Simulation summary

Calculations on scandium lutetium aluminum oxide (Sc2LuAlO6) [P-6m2, #187] (under an applied pressure of 6 GPa) with LAK yield a calculated minimum direct energy gap of 4.329 eV.

Calculations on scandium indium nitride (ScIn3N4) [P3m1, #156] with PBE0 yield a calculated minimum direct energy gap of 2.200 eV.

Experiment gives unstrained CoAs2 (P21/c) a band gap of 0.35 eV (thermal gap, approximate). With PBEsol, we obtain for CoAs2 [P21/c] (+1.5% shear strain between [010] and [001]) (remark: doubtful: the gap is so narrow that the bands may be crossed or inverted) a calculated minimum direct energy gap of 0.231 eV.

With GW (G₀W₀@PBE), we obtain for cesium gold selenide (CsAuSe) [Cmcm, #63] a calculated minimum direct energy gap of 2.998 eV.

Calculations on K2SrH2Br2 [P4/mmm] with PBE+D3(BJ) yield a calculated minimum direct energy gap of 2.947 eV.

Calculations on CdSn2O5 [Cmcm] (-3% biaxial strain in the (001) plane) with PBE0 yield a calculated minimum direct energy gap of 3.041 eV.

Calculations on Cu2CN2 [I4/mmm] (-2.25% biaxial strain in the (100) plane) with PBEsol yield a calculated minimum direct energy gap of 1.341 eV.

With HSEsol, we obtain for Tl2FBr [P4/mmm, #123] a calculated minimum direct energy gap of 1.928 eV.

Calculations on magnesium cadmium oxide (Mg2Cd3O5) [Imm2, #44] (in the Mg2Zn3O5 lattice) with r2SCAN yield a calculated minimum direct energy gap of 1.143 eV.

In the lab, unstrained AlN (P63mc) shows a band gap of 6.19 eV (7 K). Calculations on w-aluminum nitride (biaxial ε_∥ = -1.5%, (11-20) plane) with rSCAN yield a calculated minimum direct energy gap of 5.070 eV.

Calculations on 1T-platinum(IV) sulfide (in the PtSe2 lattice) with rev-vdW-DF2 yield a calculated minimum direct energy gap of 0.552 eV.

With PBEsol, we obtain for Na6SiWO8 [P2, #3] a calculated minimum direct energy gap of 3.058 eV.